compound  space group  system  functional  result  experimental value
ordered In<sub>0.5</sub>Al<sub>0.5</sub>N  Cm  -1.5% [100] uniaxial strain  DFT (LDA)  unit-cell edge length a 11.84 Å; lattice constant b 3.289 Å; c-axis length 5.710 Å; D<sub>calc</sub> 5.697 g/cm^3; avg. NN distance r<sub>NN</sub> 1.940 Å; shortest In–X distance (X in the first shell) 2.074 Å  -
CrRb<sub>2</sub>Ge<sub>3</sub>O<sub>9</sub>  R3  -  PBE+U  unit-cell edge length a 10.36 Å; c-axis length 16.08 Å  -
Y<sub>2</sub>O<sub>3</sub>  R-3c  -  DFT-r2SCAN  unit-cell edge length a 5.784 Å; c-axis length 15.08 Å; D<sub>calc</sub> 5.148 g/cm^3; avg. NN distance r<sub>NN</sub> 2.236 Å; shortest interatomic distance involving Y 2.236 Å  Y2O3 (cubic, Ia-3): density = 5.03 g/cm³ (theoretical density)
MoB<sub>2</sub>  P6<sub>3</sub>/mmc  external pressure of 16 GPa  DFT-PBEsol  unit-cell edge length a 2.948 Å; c-axis length 13.70 Å; D<sub>calc</sub> 7.572 g/cm^3; avg. NN distance r<sub>NN</sub> 1.901 Å; shortest B–X distance (X in the first shell) 1.702 Å; largest B–ligand distance in the first coordination shell 1.816 Å  MoB2 (phase not stated) at ambient pressure: density = 7.8 g/cm³
Ge2SSe  P21/m  -1.6% uniaxial strain along [100]  rev-vdW-DF2  unit-cell edge length a 4.286 Å; lattice constant b 3.814 Å; c-axis length 10.78 Å; D<sub>calc</sub> 4.831 g/cm^3; avg. NN distance r<sub>NN</sub> 2.497 Å; shortest S–X distance (X in the first shell) 2.447 Å  -
Al<sub>3</sub>Pt<sub>5</sub>  Pbam  -  DFT-PBEsol  unit-cell edge length a 5.411 Å; lattice constant b 10.76 Å; c-axis length 3.954 Å; D<sub>calc</sub> 15.24 g/cm^3; avg. NN distance r<sub>NN</sub> 2.575 Å; shortest Pt–X distance (X in the first shell) 2.536 Å  a = 5.417, b = 10.704, c = 3.956 Å (Ge3Rh5 type, powder XRD with LaB6 standard, on the paper's own axes), density = 15.342 g/cm³ (X-ray)
orthorhombic NaNiNO4  Pnma  -  PBE+U  unit-cell edge length a 10.28 Å; lattice constant b 3.589 Å; c-axis length 9.829 Å  -
Ho2La5Mn4C9  C2/m  -  DFT-PBE  unit-cell edge length a 11.78 Å; lattice constant b 5.260 Å; c-axis length 11.58 Å; β (conventional cell) 112.3 °  -
AlOCl  Pmmn  -  PBE+D3(BJ)  unit-cell edge length a 3.149 Å; lattice constant b 3.635 Å; c-axis length 7.825 Å; D<sub>calc</sub> 2.908 g/cm^3; avg. NN distance r<sub>NN</sub> 2.013 Å  a = 3.61, b = 3.62, c = 7.67 Å (diffraction, on the paper's own axes), density = 2.6 g/cm³ (powder, X-ray density, X-ray diffraction)
BiF<sub>3</sub>  Fm-3m  -  DFT-r2SCAN  unit-cell edge length a 5.709 Å; D<sub>calc</sub> 9.495 g/cm^3; avg. NN distance r<sub>NN</sub> 2.472 Å  a = 5.783 Å (295 K, diffraction), density = 8.3 g/cm³ (cubic, 298 K)
CoRu  P3m1  +1.6% [0001] uniaxial strain  DFT-PBEsol  unit-cell edge length a 2.607 Å; c-axis length 20.46 Å; D<sub>calc</sub> 11.03 g/cm^3; avg. NN distance r<sub>NN</sub> 2.510 Å; shortest Co–X distance (X in the first shell) 2.444 Å; largest Co–ligand distance in the first coordination shell 2.607 Å  -
Ni<sub>2</sub>CoRuSi<sub>8</sub>  P4mm  -  DFT-PBEsol  unit-cell edge length a 3.799 Å; c-axis length 11.03 Å; D<sub>calc</sub> 5.240 g/cm^3; avg. NN distance r<sub>NN</sub> 2.318 Å; shortest Co–X distance (X in the first shell) 2.278 Å; largest Co–ligand distance in the first coordination shell 2.332 Å  -
Al<sub>2</sub>Cu<sub>3</sub>Ni<sub>3</sub>  R3m  external pressure of 3 GPa  DFT-r2SCAN  unit-cell edge length a 3.997 Å; c-axis length 19.63 Å; D<sub>calc</sub> 7.719 g/cm^3; avg. NN distance r<sub>NN</sub> 2.430 Å; average first-shell bond length around the Al site 2.552 Å  -
NbTiHf<sub>2</sub>N<sub>4</sub>  P2/m  -  DFT-r2SCAN  unit-cell edge length a 5.395 Å; lattice constant b 3.136 Å; c-axis length 5.456 Å; D<sub>calc</sub> 10.57 g/cm^3; avg. NN distance r<sub>NN</sub> 2.202 Å  -
ordered Cd<sub>0.5</sub>Zn<sub>0.5</sub>O  P3m1  external pressure of 20 GPa  DFT-PBEsol  unit-cell edge length a 3.163 Å; c-axis length 5.600 Å; D<sub>calc</sub> 7.180 g/cm^3; avg. NN distance r<sub>NN</sub> 1.931 Å; shortest Zn–X distance (X in the first shell) 1.856 Å; largest Zn–ligand distance in the first coordination shell 1.928 Å  -
YInB2N4  Cm  at 5 GPa  DFT-PBE  unit-cell edge length a 12.46 Å; lattice constant b 2.864 Å; c-axis length 5.925 Å; D<sub>calc</sub> 4.977 g/cm^3; avg. NN distance r<sub>NN</sub> 1.677 Å; shortest N–X distance (X in the first shell) 1.427 Å  -